Calculated properties

PBEsol run on NaAuPb (Fmmm) finished: average volume per atom = 24.0 Å^3/atom
HSE06@PBE run on MgZn2O3 (No. 44), neutral oxygen vacancy (site 1 of 3), in-plane biaxial strain of +1%, (100) orientation (pseudocubic {110}), 30-atom simulation cell finished: theoretical max. energy gap near EF = 3.289 eV, theoretical E_gap (HOMO-LUMO) = 3.289 eV [experimental value: MgZn2O3 (alloy, P63mc): band gap 3.99 eV (film, optical transmission)]
PET-OMAD-S (machine-learned potential) run on wurtzite boron nitride, (11-20)-oriented surface, 10.2 Å thin film finished: surface energy γ = 2.49 J/m^2
optB88-vdW run on NbWSe4 (P-6m2), neutral Nb vacancy, 54-atom cell, from the pure elements (remark: doubtful: it includes the strain energy of another functional's geometry) finished: formation energy E_f = 4.16 eV